formula	space group	system	functional	remark	result	experiment
WNb2Ge2Si4	C2/m	+3% uniaxial strain along [001]	vdW-DF3-opt1	-	electronic density of states near the Fermi level (within about 0.2 eV) 0.284 states/eV per atom	-
trigonal BaLuP2O8	#164	-	DFT (PBEsol)	-	lowest zone-centre optic mode frequency (negative when imaginary) 34.14 cm-1	-
tetragonal SrMnSn	#129	under 2 GPa pressure	PBEsol+DMFT	-	largest paramagnetic-state d-shell local moment at long times 4.671 μB; largest instantaneous d-electron local moment 4.711 μB	-
hexagonal molybdenum monophosphide	-	-	r²SCAN+D3(BJ)	-	cell volume per atom 14.2 A^3/atom	volume = 14.35 Å³/atom (diffraction)
CaLi4P2	Cmmm	-	r²SCAN+D3(BJ)	-	cell volume per atom 17.3 A^3/atom	-
monoclinic Na2VS2F	#12	sheared by +1.12% between the [010] and [100] axes	optPBE-vdW	-	electronic density of states near the Fermi level (within about 0.4 eV) 0.433 states/eV per atom; largest atomic spin magnetic moment 1.519 μB	-
tetragonal V2Ta5	#139	-	MACE-MPA-0 (machine-learned potential)	-	lowest zone-centre optic mode frequency (negative when imaginary) 35.24 cm-1	-
C14H10N4O4	P-1	-1.6% uniaxial strain along [100]	r²SCAN0	-	calculated minimum direct band gap 5.185 eV	-
monoclinic HfZn3AlGa2	#15	-	vdW-DF	-	electronic density of states near the Fermi level (within about 0.4 eV) 0.271 states/eV per atom	-
cubic Co21Ga2B6	#225	under 2 GPa pressure	DFT (PBEsol)	-	net magnetic moment μ 0.69 μ_B/atom	-
CoSi	C2/m	-	DFT (PBEsol)	-	electronic density of states near the Fermi level (within about 0.2 eV) 0.486 states/eV per atom	-
tetragonal cobalt distannide	#140	-2.25% uniaxial deformation along [001]	r2SCAN meta-GGA	-	electronic density of states near the Fermi level (within about 0.2 eV) 0.416 states/eV per atom; E_strained − E_unstrained 5.367 meV atom⁻¹; stress along the uniaxial loading direction (positive for tension) -4.460 GPa	-
L12 TiCo3	#221	+0.8% uniaxial deformation along [111]	DFT (PBEsol)	-	cell volume per atom 11.3 A^3/atom	unstrained TiCo3 (Pm-3m): volume = 11.38 Å³/atom (diffraction)
hexagonal Zr6AlGaP	#174	-	MACE-MPA-0 (machine-learned potential)	-	cell volume per atom 19.8 A^3/atom	-
NbMoTe4	Amm2	-	rev-vdW-DF2	-	cell volume per atom 26.0 A^3/atom	-
trigonal Ge6SiC	#156	under biaxial strain of -3.6% in the (0001) plane	N12	-	cell volume per atom 18.4 A^3/atom	-
orthorhombic Sr12Ag2TlIn	#65	-	HSE06 hybrid DFT	doubtful: it includes the strain energy of another functional's geometry	formation energy from the elements -0.18 eV per atom	-
trigonal ordered Mg0.5Cd0.5Se	#156	-	GW (G0W0 from PBE)	-	calculated minimum direct band gap 2.420 eV	-
BaRhO6I	P312	at 10 GPa	r2SCAN meta-GGA	doubtful: two programs disagree under PBEsol	CBM effective mass 1.20 mₑ	-
TaPt3Se8	C2/m	at 8 GPa	rVV10	-	cell volume per atom 20.2 A^3/atom	-
monoclinic tantalum(V) oxide	#12	under 3 GPa pressure	TPSSh	-	threshold energy for strong absorption (10 per micrometer) 4.139 eV; reflectance at 589 nm 14.92 %; refractive index n (λ = 589 nm) 2.259; 589 nm extinction coefficient 0.000; refractive index n (λ = 193 nm) 2.168; 193 nm extinction coefficient 1.130	Ta2O5 (phase not stated) at ambient pressure: refractive index = 2.24 (single crystal, at 514.5 nm)
rhombohedral gallium monosulfide	#166	-	DFT-LDA	doubtful	CBM effective mass 0.46 mₑ	-
RhCu7	Fm-3m	-1% biaxial strain in the (001) plane	DFT (PBEsol)	-	electronic density of states near the Fermi level (within about 0.2 eV) 0.453 states/eV per atom; E_strained − E_unstrained 1.256 meV atom⁻¹; avg. in-plane stress (+ = tension) -1.663 GPa	-
triclinic CuInSnTeSe3	#1	+1.2% uniaxial deformation along [010]	DFT-LDA	-	calculated minimum direct band gap 0.286 eV	-